cesium platinum arsenide Cs$_2$PtAs$_2$ [P2$_1$/c, No. 14] by r2SCAN => enthalpy of formation -0.5 eV atom⁻¹
half-Heusler NiCrAs by r2SCAN => volume 15 Å^3/atom [measured: NiCrAs (P-62m): volume = 13.09 Å³/atom (diffraction)]
VMn2Sb3 [P63/mmc] by r2SCAN => enthalpy of formation -0.2 eV atom⁻¹
copper zinc gallium selenide CuZnGaSe$_3$ [Cc, No. 9] by r2SCAN => volumetric mass density 5.44 g/cm³, decomposition energy (negative if stable) 14 meV/atom, cohesive energy (E$_{coh}$) 3.28 eV atom⁻¹